We ran rVV10 on germanium monoxide (GeO) (Cmce) and found that its volume is 16 Å³/atom.

We ran GGA-PBE on AlTa (R-3m) and found that its bulk modulus is 150 GPa.

When NiPdSi (F-43m) is calculated with GGA-PBEsol, the lowest optical phonon at the zone centre (negative if imaginary) is 226.4 cm⁻¹.

When a sheet of MoS5SeW2 (uniaxial strain εxx = +1%, x ∥ shortest lattice vector) is calculated with HSE06@PBE, the computed band gap is 2.2 eV.

When AgGeMnPt (F-43m) (at the lattice parameters of MnCoAgGe) is calculated with GGA-PBE, the magnetic moment is 1.0 μB/atom.

We ran GGA-PBE on a sheet of ordered SnSe0.75S0.25Te (both in-plane lattice constants changed by +1%) and found that its mean distance to the nearest neighbour is 2.801 Å, its height between the outermost atoms is 3.394 Å, its shortest distance from Sn to its first shell of neighbours is 2.676 Å and its longest distance from Sn to its first shell of neighbours is 2.959 Å.

We ran PBE+U on trirutile zinc tantalate and found that its hole mass (harmonic mean over directions) is 1.900 m_e.

When ordered Hf0.8Ti0.2N (R-3m) is calculated with GGA-PBEsol, the density is 12.57 g/cm³, the mean distance to the nearest neighbour is 2.215 Å, the lattice constant a is 3.149 Å and the mean distance from the Hf site to its 6 nearest neighbours is 2.236 Å.

We ran GGA-PBE on L12 LuPt3 and found that its density of states within about 0.2 eV of the Fermi level is 0.703 states/eV per atom and its mean Fermi velocity is 3.852 10⁵ m/s.

We ran GGA-PBE on C7GeSi8 (Pm) (biaxially strained by +1% in the (100) plane) and found that its density of states within about 0.4 eV of the Fermi level is 0.073 states/eV per atom, its energy relative to the unstrained cell is 2.688 meV/atom and its mean in-plane stress, positive in tension is 3.782 GPa.

When ordered Ge0.5Si0.5O2 (Cc) is calculated with rigid-ion Morse (force field) (remark: doubtful: it relaxed to a cell whose proportions differ from the given one's by over 8%), the volume is 21 Å³/atom.

When ordered Zn0.25Cd0.75S (Amm2) (Imm2 ordering) is calculated with GGA-PBEsol (remark: doubtful: it includes the strain energy of another functional's geometry), the energy relative to the P-43m order is 10.12 meV/atom.

We ran DFT-LDA on MoSSe (P63mc) (biaxially strained by +1.5% in the (0001) plane) and found that its energy relative to the unstrained cell is 6.267 meV/atom and its mean in-plane stress, positive in tension is 3.790 GPa.

When AuCuInSn (P3m1) is calculated with GGA-PBEsol, the density is 10.25 g/cm³, the mean distance to the nearest neighbour is 2.663 Å, the lattice constant a is 4.195 Å, the lattice constant c is 5.249 Å and the mean distance from the Cu site to its 8 nearest neighbours is 2.683 Å.

When Ca2O6PtZr (C2/m) is calculated with GGA-PBEsol, the density is 6.447 g/cm³, the mean distance to the nearest neighbour is 2.100 Å, the lattice constant a is 10.02 Å, the lattice constant b is 3.150 Å, the lattice constant c is 7.546 Å and the β of the conventional cell is 90.10 °.

We ran LDA (VWN) on V3S4Se2 (P-3m1) (remark: doubtful) and found that its density of states within about 0.2 eV of the Fermi level is 0.747 states/eV per atom.

When Au3Se2TaTe2 (Cmm2) is calculated with PET-OMat-S (machine-learned potential) (remark: without LO-TO splitting), the highest zone-center phonon is 236 cm-1.

When ordered Si0.5Sn0.5 (P63mc) (at a pressure of 2 GPa) is calculated with r²SCAN, the density is 4.618 g/cm³, the mean distance to the nearest neighbour is 2.575 Å and the shortest distance from Sn to another atom is 2.575 Å.

We ran r²SCAN on In6N5Sb (Cm) and found that its density is 6.720 g/cm³, its mean distance to the nearest neighbour is 2.221 Å, its lattice constant a is 13.87 Å, its lattice constant b is 3.640 Å, its lattice constant c is 8.926 Å and its β of the conventional cell is 105.0 °.

We ran PET-OMat-S (machine-learned potential) on AlGa6Sb7 (Cm) and found that its bulk modulus is 46 GPa.

We ran GGA-PBEsol on Mn3Pt (P-4m2) (biaxially strained by -0.75% in the (001) plane) and found that its density of states within about 0.4 eV of the Fermi level is 1.074 states/eV per atom, its largest spin moment on one atom is 2.554 μB, its energy relative to the unstrained cell is 1.387 meV/atom and its mean in-plane stress, positive in tension is -2.290 GPa. When unstrained Mn3Pt (cubic, Pm-3m) is measured, the ordered moment is 3 μB (for Mn, 77 K).

We ran DFT-LDA on ordered Mg0.375Hg0.625Se0.25Te0.75 (R3m) and found that its formation energy is -0.4 eV/atom.

We ran GGA-PBE on CdInO4Sc (R3m) (biaxially strained by -1% in the (11-20) plane) and found that its volume is 14 Å³/atom.

We ran PET-MAD-S 1.6 (machine-learned potential) on wurtzite aluminum nitride (+1% uniaxial deformation along [0001]) and found that its volume is 10 Å³/atom. Measurements on unstrained AlN (P63mc) find a volume of 10.43 Å³/atom (diffraction).